{"compound": "geikielite (MgTiO3)", "space_group": "R-3", "measured": "volume = 10.25 Å³/atom (diffraction)", "method": "DFT (r2SCAN)", "mean atomic volume [A^3/atom]": 10}
{"compound": "CFN", "space_group": "#44", "method": "r2SCAN+D3(BJ)", "CBM effective mass [m_e]": 0.77}
{"compound": "TiNiAl6", "space_group": "#5", "system": "-2.4% [100] uniaxial strain, lateral dimensions fixed", "method": "HSEsol", "density of states N(E) averaged over approximately EF ± 0.4 eV [states/eV per atom]": 0.279, "strain energy per atom [meV per atom]": 5.547, "uniaxial tensile stress (negative in compression) [GPa]": -5.311}
{"compound": "LaFI2", "space_group": "#194", "method": "HSE06+BSE", "remark": "doubtful", "Eb (lowest direct exciton) [eV]": 0.544, "lowest dipole-allowed exciton energy [eV]": 3.214, "refractive index n at 589 nm with electron-hole interaction": 2.263}
{"compound": "Cd6SnS3Se4", "space_group": "#8", "system": "+2% (001) biaxial strain", "method": "r2SCAN-L", "density of states N(E) averaged over approximately EF ± 0.4 eV [states/eV per atom]": 0.057}
{"compound": "C2H3AgClN", "space_group": "#11", "system": "under an applied pressure of 0.5 GPa", "method": "HSE06+D3", "theoretical E_gap [eV]": 4.5}
{"compound": "InSbSe3", "space_group": "#36", "method": "SevenNet-l3i5+D3(BJ) (machine-learned potential)", "lowest zone-centre optic mode frequency (negative when imaginary) [1/cm]": 14.41}
{"compound": "GdFeO3-type SRO", "system": "+2.25% shear, axes [010] and [100]", "method": "DFT (r2SCAN)", "density of states N(E) averaged over approximately EF ± 0.4 eV [states/eV per atom]": 0.822}